First-principles data

GaSb, sheet, 2L, parallel, top-layer Sb over bottom-layer Ga
functional: r2SCAN+D3(BJ)
N(E) within ~0.2 eV of E_F: 0.386 states/eV per atom
bilayer E_bind per unit area: 0.413 J/m^2

B2 CsI
functional: AM05
electron band mass: 0.29 m_0
expt.: electron mass = 0.96 m_e (CsCl type, polaron mass)

Mn3Fe3Sn2 (space group P-6m2)
functional: LDA
net magnetization: 1.37 Bohr magnetons per atom

PbGeSn2S2Se2 (space group P4/mmm), 3/3 superlattice
functional: GGA-PBE
formation enthalpy: -0.36 eV/atom

NbTaLi2N2Cl2 (space group P-6m2), 1/1 superlattice
functional: PET-MAD-S 1.6 (machine-learned potential)
Hill shear modulus: 39.75 GPa
E_VRH: 102.3 GPa
elastic modulus C11: 237.3 GPa
elastic modulus C12: 110.7 GPa
elastic modulus C13: 12.71 GPa
elastic modulus C33: 94.17 GPa

Ge2STe (space group Cm)
functional: LAK
electron band mass: 0.12 m_0

SnS2, sheet, two layers, parallel, S over a deeper S
functional: PBE+D3(BJ)
calculated minimum direct band gap: 1.750 eV

NbTaZrHfSe8 (space group Pm), 2/2 superlattice
functional: LDA
N(E) within ~0.4 eV of E_F: 0.448 states/eV per atom

rock-salt ZnS (space group Fm-3m)
functional: PET-MAD-S 1.6 (machine-learned potential)
atomic volume: 16.2 Å³ per atom
expt.: ZnS (10-layer polytype, P63mc): volume = 19.76 Å³/atom (diffraction)

TaS2, sheet, untwisted bilayer, S over a subsurface S site of the other layer
functional: r2SCAN+D3(BJ)
N(E) within ~0.2 eV of E_F: 0.509 states/eV per atom
bilayer E_bind per unit area: 0.445 J/m^2

Ni2RuPdGe2Si2 (space group Pm), 2/2 superlattice
functional: r2SCAN+rVV10
atomic volume: 13.5 Å³ per atom

GaAlY4N6 (space group P-3m1), 1/1 superlattice
functional: PET-OMAD-S (machine-learned potential)
atomic volume: 12.4 Å³ per atom

Co2Cu2AlIn (space group P3m1), 2 + 2 superlattice
functional: GGA-PBEsol
net magnetization: 0.41 Bohr magnetons per atom

RhCo (space group P4/mmm), 1/1 superlattice
functional: GGA-PBE
density ρ: 10.63 g/cm3
average nearest-neighbor distance: 2.599 angstrom
unit-cell edge length a: 2.646 angstrom
length of lattice vector c: 3.609 angstrom
Co–neighbour distance averaged over the 12 closest atoms: 2.615 angstrom
Rh–neighbour distance averaged over the 12 closest atoms: 2.615 angstrom

BN, sheet, two layers, turned 180°, N over a hollow
functional: LDA
ionization potential: 6.16 eV

FeZnLi4O4 (space group P-3m1), 2/2 superlattice
functional: GGA-PBEsol
atomic volume: 8.6 Å³ per atom